Mg2Cd3S2Te3 (Imm2) | PBE0-1/3 | theoretical minimum direct band gap: 2.858 eV
Al2SeS (#10) | GW (G₀W₀@r²SCAN) | theoretical minimum direct band gap: 2.869 eV
Ca4AsSbO (#107) | DFT-HSE06 | theoretical minimum direct band gap: 2.049 eV
Ba2AuP (#160) | optB88-vdW | theoretical minimum direct band gap: 1.067 eV
InGaAlN3 (#156) | DFT-HSE06 | theoretical minimum direct band gap: 1.948 eV
Mn2GeS4 (#121), constrained to the Mn2GeSe4 lattice | GW (G₀W₀@r²SCAN) | theoretical minimum direct band gap: 3.453 eV
BiSCl (#11) | HSE06+D3 | theoretical minimum direct band gap: 2.691 eV [observed: BiSCl (Pnma): band gap 1.89 eV (experimental value quoted from Springer Materials)]
ZrHf2O6 (Cm) | DFT (LDA) | theoretical minimum direct band gap: 4.098 eV